Computed values

- Al₂Sr₃O₆ (I4/mmm): HSE06 calculated least direct gap 3.86 eV, calculated band gap with spin-orbit coupling 3.64 eV [lab value: Al2Sr3O6 (Pa-3): band gap = 6.3 eV]
- La5Nb2O12 (C2/m): HSE06 calculated least direct gap 1.87 eV
- Ag2BeCl4 (I-42m): HSE06 calculated least direct gap 4.46 eV, calculated band gap with spin-orbit coupling 3.68 eV
- MnLaSbO₆ (P312): HSE06 calculated least direct gap 4.35 eV, calculated band gap with spin-orbit coupling 4.26 eV
- CdIn2Se4 (P-42m): HSE06 calculated least direct gap 1.82 eV, calculated band gap with spin-orbit coupling 1.69 eV, calculated least direct gap with spin-orbit coupling 1.69 eV [lab value: smallest direct gap = 1.72 eV (photocurrent spectral response in a photoelectrochemical cell), band gap = 1.55 eV (photocurrent spectral response in a photoelectrochemical cell)]
- CuPb₃Ge₅O₁₄ (C2/c): HSE06 calculated least direct gap 3.96 eV, calculated band gap with spin-orbit coupling 3.66 eV
- AgLiCs₂Cl₄ (P4mm): r2SCAN+rVV10 calculated least direct gap 3.97 eV
- Mn₆Mg₄TlO₁₅ (R32): HSE06 calculated least direct gap 2.28 eV, calculated band gap with spin-orbit coupling 2.27 eV